Calculated properties

| formula | space group | method | volume [A^3/atom] | observed |
|---|---|---|---|---|
| Ba6CaI2F12 | P-6 | DFT-r2SCAN | 20.0 | - |
| Ti5Hg2Al4 | I4/mmm | DFT-r2SCAN | 17.0 | - |
| Zr26Pd27Sn27 | F-43m | DFT-r2SCAN | 21.7 | - |
| bismuthyl iodide | R-3m | r2SCAN+D4 | 25.7 | BiOI (P4/nmm): volume 24.34 Å³/atom (295 K, diffraction) |
| MgPt2Sn3 | P42/mcm | DFT-r2SCAN | 21.7 | - |
| Mo3Sb4Te3 | Im-3m | r2SCAN+rVV10 | 22.5 | - |
| cuprous phosphide | P6_3/mmc | r2SCAN+rVV10 | 11.7 | Cu3P (P63cm): volume 12.48 Å³/atom (diffraction) |
| ZrPdZn | P6_3/mmc | DFT-r2SCAN | 16.6 | - |
| K27Li5Si32 | P1 | DFT-HSE06 | 30.4 | - |
| Mg2IrGe | P6_3/mmc | DFT-r2SCAN | 17.3 | - |
| SiTe | R3m | DFT-r2SCAN | 25.4 | - |
| Cu2BeSiSe2S2 | Pc | DFT-HSE06 | 18.4 | - |
| GeSiO4 | C222_1 | DFT-PBEsol | 14.6 | - |
| GdAl7Nb8O32 | Pm | DFT-r2SCAN | 12.2 | - |
| orthorhombic barium dichloride | Pnma | DFT-r2SCAN | 29.6 | volume 29.24 Å³/atom (diffraction) |
| La6ThTi4TcSb6O36 | P321 | DFT-r2SCAN | 14.0 | - |
| Ba2MgPt2Cu | P-4m2 | DFT-PBEsol | 24.0 | - |
| ScRu3Al2 | Cmmm | DFT-r2SCAN | 14.3 | - |
| KGaTe2 | I4/mcm | r2SCAN+rVV10 | 31.5 | - |
| Rb2CaZn2Si2H10 | P-1 | DFT-r2SCAN | 17.2 | - |
| Na3Dy4Cu24ZnO32 | I23 | r2SCAN+U | 10.6 | - |
| Cs2MgTiO4 | Pca2_1 | r2SCAN+rVV10 | 18.6 | - |
| Cs2SnTe3 | C2/m | HSE06+D3 | 44.0 | - |
| PdZr2AsTe2 | R3m | DFT-r2SCAN | 24.2 | - |